| Crystal | Symmetry | experiment | Functional | Incompressibility [GPa] |
|---|---|---|---|---|
| hexagonal CuInSm | P-62m | - | r²SCAN | 79 |
| monoclinic GeNb4O32Sr23 | Cm | - | r²SCAN | 86 |
| hexagonal InTe | P6_3/mmc | InTe (I4/mcm): bulk modulus 28.7 GPa (high-pressure diffraction) | r²SCAN | 16 |
| trigonal NTi6 | P-31m | - | r2SCAN+rVV10 | 143 |
| orthorhombic Cu3NaO2 | Ibam | - | r2SCAN+U | 86 |
| ThUC2 | R-3m | - | r²SCAN | 144 |
| BaAu3Ga2 | Pnma | - | r²SCAN | 74 |
| tetragonal ordered YMg0.75Zn0.25 | P4/mmm | - | r²SCAN | 48 |
| orthorhombic Hf3Zn11 | Cmmm | - | r²SCAN | 110 |
| NiSnZr half-Heusler | - | - | r2SCAN+rVV10 | 136 |
| Gd2S3-type O3Y2 | - | O3Y2 (Ia-3): bulk modulus 145 GPa | r²SCAN | 156 |
| monoclinic LaNb7O12 | P2_1/c | - | r²SCAN | 181 |
| tetragonal AsCaCoH | P4/nmm | - | r²SCAN | 66 |
| LaAg5F8 | I-4m2 | - | r²SCAN | 75 |
| Na32Mn7HfO32 | P1 | - | r2SCAN+U | 58 |
| MnP-type GeRh | - | - | LDA | 188 |